DFT results

Compound	Space group	Case	Functional	Remark	Result	experiment
Ti-Co-Bi compound TiCoBi	F-43m, cubic	-	LDA	without LO-TO splitting	maximum zone-center phonon frequency (no LO-TO splitting) 250 cm-1	-
scandium iridium palladium boride (ScIrPdB2)	I-4m2, tetragonal	-	MACE-MPA-0 (machine-learned potential)	-	atomic volume 12.3 Å³/atom	-
Ca2Si3O8	C2/m, monoclinic	biaxial ε∥ = +1%, (001) plane	TM	-	computed lowest direct bandgap 4.544 eV	-
zircon-type VScO4	-	biaxial ε∥ = +3%, (110) plane	HSE06	-	computed band gap Eg 4.11 eV	unstrained VScO4 (I41/amd): optical gap = 3.49 eV (77 K, lowest band of the luminescence excitation spectrum)
Mn-Pd-Ni compound Mn2Pd3Ni3	Pmmm, orthorhombic	-	SevenNet-l3i5 (machine-learned potential)	-	atomic volume 13.1 Å³/atom	-
Al3Sc9SO2	P-3m1, trigonal	-	SevenNet-l3i5 (machine-learned potential)	-	lowest optical phonon frequency at Γ (imaginary shown as negative) 50.96 cm-1	-
Zr-Mn compound Zr5Mn3	P4/mmm, tetragonal	-	PBEsol	-	density of states within about 0.2 eV of the Fermi energy 1.252 states/eV per atom	-
U-Co-Ga compound UCoGa5	P4/mmm, tetragonal	biaxial ε∥ = +0.5%, (001) plane	TM	-	density of states within about 0.2 eV of the Fermi energy 0.522 states/eV per atom	-
CS14	R-3m, rhombohedral	-	TASK	-	computed lowest direct bandgap 3.444 eV	-
Al4ZrTi2O12	R-3	-	HSE06	-	computed band gap Eg 4.81 eV	-
Ga4S4SeTe	C2/m, monoclinic	-	r²SCAN	-	density of states within about 0.2 eV of the Fermi energy 0.402 states/eV per atom	-
HoNaRbKF6	P4/nmm, tetragonal	-	HSE06	-	computed band gap Eg 6.79 eV	-
bismuth vanadium arsenide (BiVAs2)	R3m, rhombohedral	-	rev-vdW-DF2	-	density of states within about 0.2 eV of the Fermi energy 0.988 states/eV per atom; mean Fermi velocity ⟨vF⟩ 3.363 10⁵ m/s	-
Rb2Cs2TeSe	P2_1/m, monoclinic	-	PBEsol	doubtful: it relaxed to a cell whose proportions differ from the given one's by over 8%	directionally averaged hole effective mass (harmonic mean) 2.779 mₑ; ΔE relative to the Imma configuration -0.308 meV/atom	-
magnesium tin zinc selenide (MgSnZnSe3)	P3m1, trigonal	-	PET-OMat-S (machine-learned potential)	-	atomic volume 22.7 Å³/atom	-
ZrTiN2	P2/m	-	PBEsol	-	atomic volume 10.7 Å³/atom	-
copper chromium oxide (CuCrO2)	P6_3/mmc, hexagonal	biaxial ε∥ = -1.5%, (0001) plane	LDA	-	magnetic moment per atom 0.75 μ_B/atom	-
CaLiSb2	I4/mmm	on the lattice of CaMgSb2	HSE06	-	density of states within about 0.2 eV of the Fermi energy 0.458 states/eV per atom	-
La2Te2S	R-3m, rhombohedral	biaxial ε∥ = +3%, (0001) plane	HSE06+D3	-	atomic volume 37.0 Å³/atom	-
Mg5Cd2S4Se3	R3m, rhombohedral	-	r²SCAN	-	atomic volume 24.9 Å³/atom	-
Al3In4As4Sb3	R3m, rhombohedral	-	r²SCAN	-	lattice constant a 4.328 Å; unit cell dimension c 74.59 Å; mass density 4.963 g/cc; mean distance to the closest neighbouring atom 2.605 Å	-
mercury lead tin sulfide (HgPb2SnS4)	C2/m, monoclinic	-	PBEsol	doubtful: the gap is so narrow that the bands may be crossed or inverted	computed lowest direct bandgap 0.324 eV	-
C20H8Cl4N2	P2_1/c, monoclinic	pressure: 2 GPa	r2SCAN+D3(BJ)	-	longest center-to-vertex distance in the Cl coordination polyhedron 1.716 Å; relative volume variation -10.22 %	-
C3H5Br5NNb	Pna2_1, orthorhombic	-	r2SCAN+D3(BJ)	without LO-TO splitting	maximum zone-center phonon frequency (no LO-TO splitting) 3140 cm-1	-
LuHBrI	P-3m1, trigonal	P-3m1 ordering, 15% unlike pairs	optPBE-vdW	doubtful: it includes the strain energy of another functional's geometry	energy difference ΔE with respect to the P-3m1 arrangement having 10% dissimilar-atom pairs 0.645 meV/atom	-
Co-Pd-Cu compound CoPdCu	Imm2, orthorhombic	-	EAM (force field)	without LO-TO splitting	maximum zone-center phonon frequency (no LO-TO splitting) 234 cm-1	-
cesium potassium gold antimonide (CsK2Au3Sb2)	R-3m, rhombohedral	-	r²SCAN	-	atomic volume 32.4 Å³/atom	-
Sn3Br2I4	P-3m1	at 6 GPa	HSE06	-	computed lowest direct bandgap 1.793 eV	-
Ir-Co compound IrCo8	I4/mmm, tetragonal	-	LDA	-	density of states within about 0.2 eV of the Fermi energy 1.525 states/eV per atom; spin polarization near the Fermi level -24.60 %; maximum site-projected spin moment 1.512 μ_B	-
aluminum gallium magnesium oxide (AlGaMgO4)	R3m, rhombohedral	-	PBEsol	-	atomic volume 10.3 Å³/atom	-
VW2S4Te2	P3m1, trigonal	-	PBEsol+DMFT	-	computed band gap Eg 0.00 eV	-
tin selenide (SnSe2)	P2_1/c, monoclinic	-	HSE06+D3	-	computed band gap Eg 2.44 eV	SnSe2 (1T layered hexagonal (trigonal), P-3m1): band gap = 1.0 eV (optical absorption)